DFT (r2SCAN) run on tetragonal nickel platinum boride (Ni8Pt8B) (#139) finished: volume = 13 Å³ per atom
optB86b-vdW run on PbBi2O4 (P-4) finished: volume = 18 Å³ per atom
DFT (r2SCAN) run on orthorhombic NaSr4SiS4 (#68) finished: volume = 27 Å³ per atom
r²SCAN+rVV10 run on tetragonal lanthanum bismuth oxide (La3BiO3) (#136) finished: volume = 22 Å³ per atom
DFT (r2SCAN) run on trigonal K2Sr2Mg5TiSb8O30 (#143) finished: volume = 13 Å³ per atom
r²SCAN+U run on Mn2Si3O(PO4)6 (R-3) finished: volume = 13 Å³ per atom
r²SCAN+rVV10 run on Ge4As2Te7 (R-3m) finished: volume = 27 Å³ per atom
hybrid DFT (HSE06) run on rhombohedral AlSi2S (#166) finished: volume = 22 Å³ per atom
r²SCAN+U run on tetragonal Ba2YCu3O6 finished: volume = 15 Å³ per atom [measured: volume 14.75 Å³/atom (diffraction)]
HSEsol run on monoclinic ordered Cs1.875Li0.125PdI2Cl4 (#8) finished: volume = 33 Å³ per atom
DFT (r2SCAN) run on Ta3Ga2C2 (P-3m1) finished: volume = 14 Å³ per atom
r²SCANh run on monoclinic yttrium manganese gallium oxide (Y11MnGa20O48) (#5) finished: volume = 11 Å³ per atom
DFT (r2SCAN) run on trigonal Hf7Ti2Bi6 intermetallic (#165) finished: volume = 26 Å³ per atom
r²SCAN+U run on Sr5V3O13 (P-3), no spin finished: volume = 15 Å³ per atom
vdW-DF-cx run on rhombohedral barium strontium arsenide (BaSrAs) (#166) finished: volume = 46 Å³ per atom
DFT (r2SCAN) run on hexagonal calcium magnesium boride (CaMg7B16) (#191) finished: volume = 10 Å³ per atom
DFT (r2SCAN) run on triclinic Na7Mg8Au7HfSn3Sb2O28 (#1) finished: volume = 12 Å³ per atom
r²SCAN+U run on tetragonal manganese vanadium oxide (MnVO4) (#109) finished: volume = 10 Å³ per atom
r²SCAN0 run on rhombohedral lead zinc palladium fluoride (PbZn6Pd7F42) (#148) finished: volume = 12 Å³ per atom
DFT (r2SCAN) run on trigonal MgHfBi2 intermetallic (#164) finished: volume = 27 Å³ per atom
PBE0 run on tetragonal Al2PI2Br (#82) finished: volume = 31 Å³ per atom
DFT (r2SCAN) run on rhombohedral neodymium protactinium oxide (NdPa4O10) (#166) finished: volume = 14 Å³ per atom
hybrid DFT (HSE06) run on orthorhombic Cs2H(NH2) (#52) finished: volume = 24 Å³ per atom
r²SCAN+rVV10 run on orthorhombic silver rhodium telluride (AgRhTe4) (#63) finished: volume = 26 Å³ per atom